tetragonal AgAu₂N (P4/mmm, No. 123), -0.5% (001) biaxial strain by HSE06+D3(BJ) → theoretical direct band gap 1.035 eV
rhombohedral OPZr₂ (R3̄m, No. 166), 7.5 GPa by GGA-PBEsol → lattice constant a 3.410 Å, c 16.91 Å, crystallographic density Dx 6.713 g/cm^3, average nearest-neighbor distance 2.365 Å, mean bond length between the P site and its 6 nearest neighbours 2.551 Å
orthorhombic ordered Mg₀.₂₅Cd₀.₂₅Zn₀.₅O (Amm2, No. 38), uniaxially strained by +0.75% along [010] by MACE-MPA-0+D3(BJ) (machine-learned potential) → strain energy 0.186 meV per atom, stress along the uniaxial loading direction (positive for tension) 0.582 GPa
ScAl3O6 (P-3m1), at 8 GPa by DFT-LDA → harmonic mean of the directional hole effective masses 0.812 m0
rhombohedral ordered ScIn₀.₅Ga₀.₅O₃ (R3, No. 146), uniaxially strained by +3% along [11̄00] by r²SCAN → strain energy 6.703 meV per atom, stress along the uniaxial loading direction (positive for tension) 6.224 GPa
cubic CoMo₂ (Fm3̄m, No. 225), 1.5 GPa by GGA-PBE → mean density of states in a window of roughly ±0.2 eV centred on EF 1.227 states/eV per atom, average Fermi velocity 3.456 10⁵ m/s
GeBiSbTe4 (I-4m2) by MACE-MPA-0 (machine-learned potential) (remark: without LO-TO splitting) → highest-frequency Γ mode without LO–TO splitting 113 cm-1
orthorhombic Ge₂Nb₃Si₂Zr (Pmm2, No. 25), +1.6% (001) biaxial strain by GGA-PBEsol → lattice constant a 3.663 Å, b-axis length 7.808 Å, c 4.689 Å, crystallographic density Dx 7.075 g/cm^3, average nearest-neighbor distance 2.665 Å, distance from niobium to the closest atom in its first coordination shell 2.644 Å
monoclinic ordered W₀.₅Mo₀.₅ (P2/m, No. 10), +2% (001) biaxial strain by GGA-PBEsol → lattice constant a 2.778 Å, b-axis length 4.534 Å, c 7.575 Å, crystallographic density Dx 14.61 g/cm^3, average nearest-neighbor distance 2.684 Å, distance from molybdenum to the closest atom in its first coordination shell 2.681 Å
cubic Ag₂NiSn (Fm3̄m, No. 225), 12 GPa by GGA-PBEsol → mean atomic volume 15 Å³/atom
trigonal ordered ZnS₀.₅Se₀.₅ (P3m1, No. 156), +2% (0001) biaxial strain by AM05 → harmonic mean of the directional hole effective masses 0.360 m0
Ca3ZnF8 (Cmmm) by GGA-PBE → ΔHf -3.4 eV/atom
trigonal ordered WSe₁.₂₅Te₀.₇₅ (P3m1, No. 156) by PET-OMAD-S+D3(BJ) (machine-learned potential) → softest optical mode frequency at q = 0 (negative if unstable) 20.22 cm-1
BaInO2I (Cmcm) by GGA-PBEsol → crystallographic density Dx 5.425 g/cm^3, average nearest-neighbor distance 2.428 Å, lattice constant a 6.310 Å, b-axis length 13.06 Å, c 6.105 Å, mean bond length between the In site and its 4 nearest neighbours 2.106 Å
tetragonal ordered InP₀.₅Sb₀.₅ (P4̄m2, No. 115) by GGA-PBEsol (remark: doubtful: it includes the strain energy of another functional's geometry) → ΔHf -0.1 eV/atom
high quartz (O₂Si), +1.6% (101̄0) biaxial strain by GLLB-SC (remark: doubtful) → harmonic mean of the directional hole effective masses 4.037 m0
TaNb3Se8 (P2/m), +1.5% uniaxial strain along [100] by GGA-PBEsol → lattice constant a 5.829 Å, b-axis length 3.391 Å, c 12.99 Å, crystallographic density Dx 7.059 g/cm^3, average nearest-neighbor distance 2.548 Å, distance from niobium to the closest atom in its first coordination shell 2.547 Å
hexagonal NbP (P6₃/mmc, No. 194), NiAs-type starting geometry by GGA-PBE → transverse sound velocity vt of the polycrystalline aggregate 4.102 km s⁻¹, ΘD (elastic) 537.9 K
rhombohedral AlGaO₃ (R3c, No. 161), -0.75% (101̄0) biaxial strain by GGA-PBEsol → mean atomic volume 9 Å³/atom
CsRbSr2Cl6 (Amm2), +1% biaxial strain in the (001) plane by HSE06@PBE → theoretical direct band gap 6.585 eV
AsGa by r²SCAN → modulus of rigidity (Hill average) 46.11 GPa, Young's modulus E in the Hill approximation 114.2 GPa, second-order elastic constant C11 116.0 GPa, second-order elastic constant C12 50.83 GPa, second-order elastic constant C44 58.21 GPa; vs expt.: shear modulus = 48.8 GPa (zincblende, isotropic polycrystal average), Young's modulus = 119 GPa (single crystal), C11 = 119 GPa (zincblende, 300 K, recommended value), C12 = 53.76 GPa (300 K), C44 = 59.4 GPa (zinc blende, 300 K)
orthorhombic ordered Hf₀.₇₅Zr₀.₂₅O₂ (Pmm2, No. 25), +3% [010] uniaxial strain, lateral dimensions fixed by GGA-PBE (remark: doubtful) → strain energy 10.18 meV per atom
hexagonal O₂Ti (P6₂22, No. 180), -1% (101̄0) biaxial strain by GGA-PBE → strain energy 1.223 meV per atom, mean biaxial stress (tension positive) -0.865 GPa
orthorhombic CrO₄W (Cmmm, No. 65), uniaxially strained by +1.5% along [001] by MACE-MPA-0 (machine-learned potential) (remark: doubtful: it relaxed to a cell whose proportions differ from the given one's by over 8%) → mean atomic volume 11 Å³/atom
monoclinic ordered Hf₀.₅Ti₀.₅WSi₂ (Pm, No. 6) by PET-OMat-S (machine-learned potential) (remark: without LO-TO splitting) → highest-frequency Γ mode without LO–TO splitting 444 cm-1
rock-salt PSc (Fm3̄m, No. 225) by GGA-PBEsol → mean atomic volume 18 Å³/atom; vs expt.: volume = 18.74 Å³/atom (diffraction)
cubic Au (Im3̄m, No. 229) by GGA-PBE (remark: doubtful) → second-order elastic constant C11 132.7 GPa, second-order elastic constant C12 142.1 GPa
tetragonal ordered Zr₀.₅Ti₀.₅N (P4/mmm, No. 123) by GGA-PBE (remark: without LO-TO splitting) → highest-frequency Γ mode without LO–TO splitting 549 cm-1
MgZnGe2O6 (Pmc21) by DFT-LDA → electron effective mass m* 0.27 m0
PdV2O4 (Imma) by PBE+U → lattice constant a 6.079 Å, b-axis length 6.282 Å, c 8.732 Å
Li4CoCuIn2 (R3m), +1.5% biaxial strain in the (11-20) plane by DFT-LDA → net magnetization 0.0 Bohr magnetons per atom
Pb2Sn2I7Br, sheet, +4% biaxial strain in its plane by HSE → theoretical direct band gap 3.006 eV